PBEsol predicts that CoGeMn2 (space group P4/mmm, #123) ((001)-plane biaxial strain: +1.5%) has a mean in-plane stress σ∥ (positive = tensile) of 4.108 GPa.
r²SCAN predicts that Ti4RuAu (space group P4/mmm) (+2.4% uniaxial strain along [001]) has an average transverse strain of -0.752 %.
In experiments on unstrained STi (R-3m), the volume is 14.86 Å³/atom (diffraction). GFN1-xTB (tight binding) predicts that STi (space group P-6m2, #187) ((11-20)-plane biaxial strain: +0.8%) has an atomic volume of 15.9 Å³/atom.
MACE-MPA-0 (machine-learned potential) predicts that CuInO4Sc2 (space group P-6m2, #187) has a lowest Γ-point phonon frequency excluding acoustic modes (imaginary reported as negative) of 36.17 cm-1.
r²SCAN predicts that ordered Mg0.8Zn0.2S (space group R3m, #160) (uniaxial [11-20] strain of +1.5%) has a direction-averaged hole mass mh (harmonic mean) of 0.712 m0, a strain-induced change in total energy of 0.957 meV atom⁻¹ and a uniaxial normal stress (compression negative) of 0.943 GPa.
PBEsol gives SrCaO4 (space group C2) (remark: without LO-TO splitting) an ω_max(Γ) of 885 cm-1.
rVV10 predicts that CS2TaV (space group P3m1, #156) has a calculated band gap of 0.00 eV.
PET-MAD-S 1.6 (machine-learned potential) predicts that AgGa3Ir4 (space group P4/mmm, #123) has an atomic volume of 14.3 Å³/atom.
LDA gives Se2Ti (space group R-3m, #166) (2 GPa) a N(E) within ~0.2 eV of EF of 0.330 states/eV per atom and a mean magnitude of the group velocity on the Fermi surface of 3.894 10⁵ m/s.
Experimentally, C10H12N2 (P21/c) has a volume of 9.28 Å³/atom (298 K, diffraction). r2SCAN+rVV10 gives C10H12N2 (space group P21/c, #14) an atomic volume of 8.4 Å³/atom.
rVV10 gives RhCo6Pt (space group P-6m2) (remark: doubtful: it includes the strain energy of another functional's geometry) a ΔHf of -0.01 eV/atom.
PBEsol predicts that Ag2S2Sr (space group P-3m1, #164) (remark: doubtful) has a static k value of 15.1.